Compound	Symmetry	Case	Functional	Remark	Result	experiment
CdSe (cadmium(II) selenide)	P3_221	-	HSE06+D3	doubtful	maximum phonon frequency at Γ (simulation cell) 202.7 cm⁻¹	-
GaAl3BAs5	R3m	-0.75% (0001) biaxial strain	r2SCAN+SOC	-	theoretical direct band gap 0.436 eV	-
MgSb2O6 (magnesium antimonate)	P-31m	-	r2SCAN+D3(BJ)-ATM	-	cell volume per atom 11.6 Å³/atom	MgSb2O6 (P42/mnm): volume 10.97 Å³/atom (diffraction)
Zn2Hg3STe4	Cm	-	SG4	-	theoretical energy band gap 0.00 eV	-
ZrSi3CGe3	Pmm2	-	DFT (LDA)	-	enthalpy of formation 0.10 eV atom⁻¹	-
PdSiTe	F-43m	-	DFT-HSE06	-	theoretical energy band gap 0.00 eV	-
vanadium platinum germanide VPtGe	P2_1/m	-	BEEF-vdW	-	enthalpy of formation -0.36 eV atom⁻¹	-
CdHfN2	I41/amd	-	SG4	-	Debye temperature Θ_D from the average sound velocity 425.9 K	-